Calculated properties

* MgS2 [P63/mmc]: GGA-PBEsol mean atomic volume 20 Å^3/atom
* LuAlO3 [R3m]: GGA-PBE mean atomic volume 12 Å^3/atom
* L12 Ag3Au [Pm-3m]: DFT-LDA mean atomic volume 16 Å^3/atom
* GeSi5 [Cmc2_1]: SevenNet-l3i5 (machine-learned potential) mean atomic volume 23 Å^3/atom
* KBiTi2O6 [Fm-3m]: GGA-PBE mean atomic volume 12 Å^3/atom
* Hf2Ti3VN6 [Cm]: r²SCAN mean atomic volume 10 Å^3/atom
* cubic SrSnO3: r²SCAN mean atomic volume 13 Å^3/atom [observed: SrSnO3 (Pnma): volume 13.07 Å³/atom (diffraction)]
* KMgP [P4/nmm]: RPBE mean atomic volume 27 Å^3/atom
* K4CuAgP2 [C2/m]: GGA-PBEsol mean atomic volume 26 Å^3/atom
* Pb2TiSnO6 [P4/mmm]: r²SCAN mean atomic volume 13 Å^3/atom
* Cu2NiAg [F-43m]: WC mean atomic volume 13 Å^3/atom
* CuAuO2 [R-3m]: r²SCAN mean atomic volume 14 Å^3/atom
* GaAl4P5 [Cm], (001) in-plane biaxial strain of -1%: GFN1-xTB (tight binding) mean atomic volume 21 Å^3/atom
* Sr3HfSnO7 [I4mm]: GGA-PBEsol mean atomic volume 14 Å^3/atom
* ZrTi3Si8 [Amm2]: GGA-PBEsol mean atomic volume 15 Å^3/atom
* MgZn3O4 [P-4m2], uniaxial strain ε = +1.5% along [110]: r2SCAN+rVV10 mean atomic volume 12 Å^3/atom
* ZrOSe [P4/nmm]: r²SCAN mean atomic volume 15 Å^3/atom
* TaTiN [P4/nmm], (100) in-plane biaxial strain of -0.5%: GGA-PBE mean atomic volume 13 Å^3/atom
* W2SeTe3 [P3m1], P3m1 order with 20% unlike pairs: PBE+D3(BJ) mean atomic volume 23 Å^3/atom
* B8 AlAs: LAK mean atomic volume 18 Å^3/atom [observed: AlAs (F-43m): volume 22.67 Å³/atom (diffraction)]
* W4GaAlC2 [P-6m2]: GGA-PBE mean atomic volume 13 Å^3/atom
* TaSiGe2 [P3m1]: GGA-PBE mean atomic volume 23 Å^3/atom
* GaAlAsSb [P3m1], (0001) in-plane biaxial strain of -1%: MACE-MPA-0+D3(BJ) (machine-learned potential) mean atomic volume 25 Å^3/atom
* HgCo2O3 [Cm]: GGA-PBE mean atomic volume 14 Å^3/atom
* Fe5Pd [P-3m1]: GGA-PBE mean atomic volume 13 Å^3/atom
* La2ScAlO6 [P4/mmm]: GGA-PBEsol mean atomic volume 12 Å^3/atom
* InGaSb2 [P3m1], external pressure of 0.5 GPa: GGA-PBE mean atomic volume 33 Å^3/atom
* Mo3ReS4Te4 [Pm], +1.6% biaxial strain in the (001) plane: r2SCAN+D3(BJ) mean atomic volume 22 Å^3/atom
* Cd4S2SeTe [R3m], (0001) in-plane biaxial strain of -1%: GGA-PBEsol mean atomic volume 28 Å^3/atom
* SnGe2Se3 [Cm]: GGA-PBE mean atomic volume 25 Å^3/atom
* InGa5P5Sb [P3m1]: MACE-MPA-0 (machine-learned potential) mean atomic volume 23 Å^3/atom
* wurtzite-derived Zn3MoN4: WC mean atomic volume 12 Å^3/atom [observed: volume 12.33 Å³/atom (295 K, diffraction)]